{"compound": "orthorhombic WMo2O8", "space_group": "Cmmm, orthorhombic", "method": "r²SCAN+rVV10", "B0 [GPa]": 237}
{"compound": "tau-phase U2Co21B6", "method": "DFT (r2SCAN)", "volumetric mass density [g/cm^3]": 10.05, "formation energy with respect to competing phases [meV/atom]": 6, "cohesion energy [eV/atom]": 5.26, "total DOS at the Fermi energy [per eV per atom]": 0.84}
{"compound": "monoclinic Rb2Cd2O3", "space_group": "P2_1/c, monoclinic", "method": "DFT (r2SCAN)", "volumetric mass density [g/cm^3]": 5.42, "formation energy with respect to competing phases [meV/atom]": -6, "cohesion energy [eV/atom]": 2.98}
{"compound": "orthorhombic La2CoO4", "space_group": "Cmce, orthorhombic", "method": "PBE0", "volume [Å3/atom]": 14, "lab value": "volume = 13.50 Å³/atom (diffraction)"}
{"compound": "triclinic Mn3FeS6", "space_group": "P1, triclinic", "method": "r²SCAN+rVV10", "volumetric mass density [g/cm^3]": 3.54, "formation energy with respect to competing phases [meV/atom]": 135, "cohesion energy [eV/atom]": 4.10}
{"compound": "triclinic BaCaGdBiO6", "space_group": "P-1, triclinic", "system": "(1-10) face", "method": "DFT (r2SCAN)", "surface formation energy [J/m2]": 1.0}
{"compound": "cubic Fe7Ni", "space_group": "Im-3m, cubic", "system": "(110) face", "method": "DFT (r2SCAN)", "remark": "on the Fe side of (110), next to Fe", "activation barrier Ea for H2O(ads) dissociation calculated with the r2SCAN functional [eV]": 0.48, "r2SCAN activation energy for H2O dissociation from the gas phase [eV]": 0.03, "adsorption energy ΔE_ads of H2O dissociated into neighboring fragments, calculated with r2SCAN [eV]": -1.65, "r2SCAN TS energy for H2O dissociation relative to the gas-phase molecule and clean surface [eV]": 0.028}
{"compound": "tetragonal Nb5As4", "space_group": "I4/m, tetragonal", "system": "(110) face", "method": "the study of adsorption in HSE06 (starting from r²SCAN's structures)", "H adsorption energy (HSE06) [eV]": 0.08, "S adsorption energy (HSE06) [eV]": -1.01, "HSE06 adsorption energy of H relative to that of S [eV]": 1.09}